compound	symmetry	case	theory	remark	result	measured
trigonal VPtSSe$_{3}$	P3m1, No. 156	[1$\bar{1}$00]–[0001] shear strain: +1.5%	PBE+D3(BJ)	-	average nearest-neighbor distance 2.469 angstrom; minimum first-shell coordination distance d$_{min}$ of Se 2.487 angstrom; d$_{max}$ from Se to its first coordination shell 2.554 angstrom	-
B2 RbCl	-	ε_[110] = +1.2%, uniaxial	RPBE	-	atomic volume 35 Å³/atom	unstrained RbCl (Fm-3m): volume 35.63 Å³/atom (diffraction)
Mg4SiGe	P4/mmm	-1.5% uniaxial strain along [100]	PET-MAD-S 1.6+D3(BJ) (machine-learned potential)	-	atomic volume 21 Å³/atom	-
Fe2CoAl	P4/mmm	+3% shear strain between [110] and [001]	PBEsol	-	density of states N(E) averaged over approximately E$_{F}$ ± 0.2 eV 0.934 states/eV per atom; Fermi-surface average of v$_{F}$ 2.428 10⁵ m/s; DOS spin polarization near E$_{F}$ -59.83 %; maximum local spin moment 1.944 μ_B; strain-induced change in total energy 4.345 meV atom⁻¹; shear stress 4.111 GPa	-
orthorhombic HfSnO$_{4}$	Cmmm, No. 65	ε$_{biax}$ = -2.25% in the (001) plane	LDA	-	atomic volume 12 Å³/atom	-
orthorhombic GeSiO$_{4}$	Cmmm, No. 65	ε$_{biax}$ = -1.5% in the (001) plane	PET-OMat-S (machine-learned potential)	-	atomic volume 9 Å³/atom	-
Lu2Fe3Si5	Ibam	-	HSE06	doubtful: the step to a band edge, which was taken from another method's bands, may not hold here	theoretical band gap E$_{g}$ 0.0 eV	Lu2Fe3Si5 (Sc2Fe3Si5 type, P4/mnc): band gap 0 eV (a metal, no gap)
trigonal MgCdZn$_{2}$O$_{4}$	P3m1, No. 156	-	PBE	-	E$_{f}$ -1.6 eV per atom	-
rutile SnO$_{2}$	-	-	HSE06@PBE	-	theoretical min. direct gap 2.790 eV	band gap 3.6 eV (300 K, optical)
monoclinic HfZrN$_{2}$	C2/m, No. 12	-	PBE	-	lattice constant a 10.75 angstrom; lattice parameter b 3.226 angstrom; lattice constant c 11.16 angstrom; density ρ 10.38 g/cc; average nearest-neighbor distance 2.267 angstrom	-
tetragonal HfZr$_{2}$O$_{6}$	I4/mmm, No. 139	3 GPa	MACE-MPA-0+D3(BJ) (machine-learned potential)	-	atomic volume 11 Å³/atom	-
monoclinic GeSi$_{3}$O$_{8}$	P2/m, No. 10	-	r2SCAN0	-	theoretical min. direct gap 6.851 eV	-
monoclinic Pb$_{7}$S$_{6}$Se	C2/m, No. 12	ε_[001] = -1%, uniaxial	r2SCAN	-	atomic volume 27 Å³/atom	-
MgZn3Se4	P3m1	-	SevenNet-0 (machine-learned potential)	-	atomic volume 24 Å³/atom	-
orthorhombic Ni$_{2}$Ge	Pnma, No. 62	ε$_{biax}$ = -1.5% in the (001) plane	WC	-	density of states N(E) averaged over approximately E$_{F}$ ± 0.4 eV 0.499 states/eV per atom	-
trigonal AuBiSn$_{2}$	P$\bar{3}$m1, No. 164	-	WC	without LO-TO splitting	maximum zone-center phonon frequency (no LO-TO splitting) 134 1/cm	-
rhombohedral Y$_{3}$Fe$_{2}$In$_{7}$	R$\bar{3}$m, No. 166	-	PBE	-	maximum local spin moment 2.430 μ_B	-
hexagonal W$_{3}$AlC$_{2}$	P6$_{3}$/mmc, No. 194	ε$_{biax}$ = +2.25% in the (0001) plane	LDA	-	atomic volume 12 Å³/atom	-
h-LuFeO$_{3}$	P6$_{3}$cm, No. 185	ε_[0001] = -0.8%, uniaxial	CHGNet 0.3.0 (machine-learned potential)	-	strain-induced change in total energy 0.477 meV atom⁻¹; applied uniaxial stress (σ > 0 for tension) -1.527 GPa	-
tetragonal CsInNb$_{2}$O$_{7}$	P4/mmm, No. 123	-	MACE-MPA-0 (machine-learned potential)	without LO-TO splitting	maximum zone-center phonon frequency (no LO-TO splitting) 875 1/cm	-
CdHgSSe	P3m1	-1.6% uniaxial strain along [0001]	PBEsol	-	strain-induced change in total energy 1.402 meV atom⁻¹; applied uniaxial stress (σ > 0 for tension) -0.982 GPa	-
monoclinic TiSn$_{2}$PtSe$_{8}$	C2/m, No. 12	-	r2SCAN	-	mean bond length between the Ti site and its 6 nearest neighbours 2.593 angstrom	-
cubic Mg$_{3}$Ru$_{2}$	P4$_{1}$32, No. 213	-	PET-OMAD-S (machine-learned potential)	-	atomic volume 16 Å³/atom	volume 16.63 Å³/atom (diffraction)
3C-SiC	-	-	HSE06@PBE	-	theoretical min. direct gap 5.791 eV	smallest direct gap 6.0 eV (3C, 298 K)
trigonal GeBi$_{3}$SbTe$_{7}$	P3m1, No. 156	1 GPa	PBE	doubtful: the gap is so narrow that the bands may be inverted	electron effective mass m* 0.11 m_e	-
Zn2PBr	-	sheet, -0.75% uniaxial strain along a shortest lattice vector	PET-OMAD-S (machine-learned potential)	-	strain-induced change in total energy 0.320 meV atom⁻¹; uniaxial stress as force per unit width (positive for tension) -0.398 N/m	-
tetragonal CsMn$_{2}$P$_{2}$	I4/mmm, No. 139	-	LDA	doubtful: the run may have ended in a false, metastable or unconverged electronic or spin state	density of states N(E) averaged over approximately E$_{F}$ ± 0.2 eV 0.806 states/eV per atom; DOS spin polarization near E$_{F}$ -63.65 %; maximum local spin moment 1.576 μ_B	ordered moment 2.94 μB (for Mn, 3.5 K, neutron powder diffraction)
monoclinic HfTaNbSi$_{6}$	P2, No. 3	-	PBEsol	-	density of states N(E) averaged over approximately E$_{F}$ ± 0.2 eV 0.220 states/eV per atom	-
trigonal W$_{2}$MoCrN$_{4}$	P3m1, No. 156	ε$_{biax}$ = +2% in the (10$\bar{1}$0) plane	SevenNet-0 (machine-learned potential)	-	atomic volume 10 Å³/atom	-
rhombohedral BiPSeTe$_{2}$	R3m, No. 160	-	PET-MAD-S 1.6+D3(BJ) (machine-learned potential)	-	lowest optical phonon frequency at Γ (imaginary shown as negative) -28.93 1/cm	-
orthorhombic WMoO$_{6}$	Cmm2, No. 35	relaxed from Cmm2 form 2	r2SCAN	doubtful: a label or description may not fit the structure that was computed	E$_{f}$ -2.2 eV per atom	-
trigonal SnSi$_{5}$C$_{6}$	P3m1, No. 156	-	GW (G0W0@PBEsol)	-	theoretical band gap E$_{g}$ 1.4 eV	-